Compound; Symmetry; System; Method; Result; experimental value
Li2NpN2; P-3m1, trigonal; -; r²SCAN; V/N 12 Å³ per atom; -
YRu5Si3B; P4/nmm; no spin; r²SCAN; Young modulus 276 GPa; -
MgMoO4·H2O; P-1, triclinic; -; GGA-PBE; "density 3.03 g/cm³; ΔE vs. competing phases -1 meV per atom; cohesive energy (E_coh) 5.01 eV atom⁻¹"; -
ThFeCoAs2; P4/nmm, tetragonal; -; r²SCAN; "density 9.93 g/cm³; cohesive energy (E_coh) 4.88 eV atom⁻¹; N(E_F) 0.545 per eV per atom"; -
SrMgRhH6; F-43m, cubic; -; r²SCAN; "density 4.02 g/cm³; ΔE vs. competing phases 98 meV per atom; cohesive energy (E_coh) 2.95 eV atom⁻¹; N(E_F) 0.21 per eV per atom"; -
CaGa2P2; R-3m, rhombohedral; -; HSE; calculated E_gap 0.7 eV; -
ordered Ba0.5Sr0.5TcO3; Fm-3m, cubic; -; HSE; V/N 13 Å³ per atom; -
NpCo2; R3m; -; r²SCAN; "density 13.21 g/cm³; ΔE vs. competing phases 2 meV per atom; cohesive energy (E_coh) 4.66 eV atom⁻¹; N(E_F) 1.23 per eV per atom"; -
Ti3N4; Pm-3m, cubic; -; r²SCAN; "maximum on-site magnetic moment 0.29 μB; saturation magnetisation μ_0M_s 0.12 T; magnitude of the spin polarisation of the Fermi-level density of states 58 %; FM stabilisation energy against the most favourable competing order 15 meV per magnetic atom"; -
Sr2Ge; Fm-3m; -; HSE; calculated direct gap E_g^dir 0.74 eV; -
ZrOS; P3m1; -; HSE06+D3; magnetization M 0.0 μB per atom; -
Cs2HgGeO4; C2, monoclinic; -; r²SCANh; magnetization M 0.0 μB per atom; -
NaYAsBr; P4/mmm, tetragonal; -; r²SCAN; formation energy from the elements -1.8 eV atom⁻¹; -
LuAlSe3; Cmc2_1, orthorhombic; -; r²SCAN+rVV10; formation energy from the elements -1.5 eV atom⁻¹; -
AgCNO; Cmcm, orthorhombic; -; r²SCAN+D4; formation energy from the elements 0.4 eV atom⁻¹; -
Cs2ScBr5; P4/mmm, tetragonal; -; r²SCAN+rVV10; "density 3.79 g/cm³; ΔE vs. competing phases 35 meV per atom; cohesive energy (E_coh) 3.69 eV atom⁻¹"; -
Na3LaI6; C2, monoclinic; -; r²SCAN; r2SCAN high-frequency relative permittivity 3.48; -
YNbO4; Cmcm, orthorhombic; -; r²SCAN+U; magnetization M 0.0 μB per atom; -
Li2FeCrO4; I-4m2, tetragonal; -; r²SCAN+U; bulk modulus B 149 GPa; -
LiPF6; R-3, rhombohedral; -; r²SCAN; r2SCAN high-frequency relative permittivity 1.88; -
RbFe3Ni2As2; R-3m, rhombohedral; -; r²SCAN; "shear modulus of elasticity 37 GPa; Young modulus 94 GPa"; -
ZrCo2Zn; Fm-3m, cubic; -; r²SCAN; bulk modulus B 131 GPa; -
Zn3Be2O5; Cmc21; -; GGA-PBE; "density 4.96 g/cm³; cohesive energy (E_coh) 4.55 eV atom⁻¹"; -
Rb2Co3As2O9; C2, monoclinic; -; r²SCAN; formation energy from the elements -1.4 eV atom⁻¹; -
TlCuCoWO6; P-1, triclinic; -; r²SCAN+U; magnetization M 0.0 μB per atom; -
VSbO4; P21/m; -; r²SCAN+rVV10; ΔE vs. competing phases 48 meV per atom; -
stannite Cu2ZnGeSe4; I-42m; -; r²SCAN; V/N 22 Å³ per atom; volume 21.73 Å³/atom (diffraction)
RbLi3TiO4; P-1, triclinic; -; the RPA on the volume (on PBEsol's orbitals); RPA equilibrium volume 11.37 Å³ per atom; -
scheelite LiLuF4; -; -; GGA-PBE; "density 5.97 g/cm³; ΔE vs. competing phases -25 meV per atom; cohesive energy (E_coh) 5.43 eV atom⁻¹"; density 6.15 g/cm³
Cs3BiCl6; P4_2/m, tetragonal; -; PBEsol, harmonic; "PBEsol frequency of the lowest zone-center optical mode (imaginary given as negative) 9 1/cm; ω_max(Γ) (PBEsol, no NAC) 248 1/cm; lowest phonon frequency at cell-doubling q-points (PBEsol, negative if imaginary) -4 1/cm; upper edge of the PBEsol phonon spectrum 248 1/cm"; -
orthorhombic BiSbSe3; -; -; r²SCAN+rVV10; "density 6.73 g/cm³; ΔE vs. competing phases 5 meV per atom; cohesive energy (E_coh) 3.05 eV atom⁻¹"; -
Tl2MnSnTe4; I-42m, tetragonal; -; GGA-PBE; "maximum on-site magnetic moment 4.20 μB; saturation magnetisation μ_0M_s 0.00 T; FM stabilisation energy against the most favourable competing order -28 meV per magnetic atom"; -